Simulation summary

| Compound | Space group | Case | Theory | Remark | Result | experiment |
|---|---|---|---|---|---|---|
| InAl$_{2}$PAs$_{2}$ | P3m1 | uniaxial strain ε = -1% along [0001] | DFT-HSE06 | - | computed direct band gap 1.835 eV | - |
| Ni2In | Fd-3m | on the lattice of Cu2In | PBEsol+SOC | - | average DOS within approximately ±0.2 eV of the Fermi level 1.446 states/eV per atom; maximum local spin moment 0.001 μB | - |
| V$_{3}$IrGeSi$_{3}$ | R3 | - | N12 | - | enthalpy of formation -0.7 eV atom⁻¹ | - |
| Sn$_{2}$SiGeO$_{8}$ | I$\bar{4}$m2 | - | DFT (LDA) | - | computed direct band gap 1.726 eV | - |
| K$_{3}$Li$_{2}$I$_{5}$ | Imm2 | - | DFT-PBEsol | - | static k value 6 | - |
| NaZnSH | R$\bar{3}$m | - | MS0 | - | enthalpy of formation -0.7 eV atom⁻¹ | - |
| L10 NiFe | P4/mmm | +1.5% biaxial strain in the (110) plane | DFT-r2SCAN | - | atomic volume 11 A^3/atom | unstrained NiFe (P4/mmm): volume 11.49 Å³/atom (diffraction) |
| Co4Cu5 | I4/mmm | on the lattice of Co4Pt5 | DFT-PBEsol | - | average DOS within approximately ±0.2 eV of the Fermi level 1.000 states/eV per atom; spin polarization P close to the Fermi level -69.04 %; maximum local spin moment 1.830 μB | - |
| Cd$_{2}$Mn$_{2}$SeTe$_{3}$ | P3m1 | at the lattice parameters of Cd$_{2}$Zn$_{2}$SeTe$_{3}$ | DFT-r2SCAN | - | computed band gap 0.9 eV | - |
| NbAg$_{2}$Cu | P4/mmm | at the lattice parameters of NbRu$_{2}$Cu | DFT-r2SCAN | - | average DOS within approximately ±0.2 eV of the Fermi level 0.803 states/eV per atom; average Fermi velocity 3.234 10⁵ m/s; spin polarization P close to the Fermi level -35.58 %; maximum local spin moment 1.482 μB; Drude plasma energy ħω_p averaged over directions 4.809 eV; in-plane Drude plasma frequency 4.791 eV | - |
| NbAsP | P4/nmm | - | DFT (LDA) | - | enthalpy of formation -0.6 eV atom⁻¹ | - |
| PbCdSn2Sb4 | I-4 | - | SCAN+rVV10 | - | average DOS within approximately ±0.2 eV of the Fermi level 0.450 states/eV per atom | - |
| In$_{4}$NPSbAs | I$\bar{4}$ | - | DFT-PBEsol | - | shear sound speed (polycrystalline) 2.220 km s⁻¹; elastic Debye temperature θ$_{D}$ 253.4 K | - |
| BaCaNi2Si2 | P4mm | - | OFR2 | - | average DOS within approximately ±0.4 eV of the Fermi level 0.704 states/eV per atom | - |
| Ba$_{4}$TeO$_{3}$ | Pm$\bar{3}$m | - | DFT-HSE06 | - | orientationally averaged effective hole mass (harmonic average) 0.449 m_e | - |
| CuGa$_{3}$P$_{2}$Te$_{2}$ | P$\bar{4}$m2 | - | DFT-HSE06 | without LO-TO splitting | highest optical phonon frequency at Γ 353 cm^-1 | - |
| Zn$_{2}$PbSnS$_{4}$ | P2/m | - | DFT-r2SCAN | - | mean interatomic distance between zinc and its 6 nearest neighbouring atoms 2.595 Å | - |
| Sc2HfGa | P4/mmm | - | r2SCAN+SOC | - | average DOS within approximately ±0.2 eV of the Fermi level 0.884 states/eV per atom; average Fermi velocity 3.005 10⁵ m/s | - |
| Ru$_{2}$PtNi | Pmmm | - | SG4 | - | bulk modulus B 302 GPa | - |
| NbRuPdCu | Pmmm | - | HSEsol | - | lowest zone-center optical phonon frequency (negative if imaginary) 102.6 cm^-1 | - |
| K4Cu4SeS3 | Imm2 | +2.4% biaxial strain in the (010) plane | PET-OMAD-S+D3(BJ) (machine-learned potential) | - | lowest zone-center optical phonon frequency (negative if imaginary) 67.58 cm^-1 | - |
| Ba2ScAuO4 | P4/mmm | - | MACE-MPA-0 (machine-learned potential) | - | elastic modulus C$_{44}$ 12.94 GPa; Voigt-Reuss-Hill Poisson ratio ν$_{VRH}$ 0.332 | - |
| Mg$_{2}$Si$_{2}$P$_{3}$Bi | C2 | - | r2SCAN+D4 | - | atomic volume 23 A^3/atom | - |
| CaTiIr$_{2}$ | P4/mmm | - | MACE-MPA-0 (machine-learned potential) | - | atomic volume 18 A^3/atom | - |
| MoRu3Al2 | Cmmm | - | DFT-PBEsol | - | bulk modulus B 248 GPa | - |
| TiGaSi | Cmcm | - | DFT (LDA) | - | average DOS within approximately ±0.2 eV of the Fermi level 0.510 states/eV per atom | - |
| Ba$_{5}$SeS$_{3}$Te | Cm | - | rev-vdW-DF2 | doubtful | orientationally averaged effective hole mass (harmonic average) 0.554 m_e | - |
| CuIn3Sb2S2 | P-4m2 | - | SevenNet-l3i5 (machine-learned potential) | without LO-TO splitting | highest optical phonon frequency at Γ 247 cm^-1 | - |
| InBPSb | R3m | - | DFT-r2SCAN | - | computed band gap 0.0 eV | - |
| CdAgZn | P$\bar{6}$m2 | - | PET-MAD-S 1.6 (machine-learned potential) | - | lowest zone-center optical phonon frequency (negative if imaginary) 23.35 cm^-1 | - |
| NbOsP | F-43m | - | DFT-PBEsol | - | atomic volume 17 A^3/atom | - |
| Cs6AgAu3I2 | I4mm | - | SCAN | - | computed band gap 1.5 eV | - |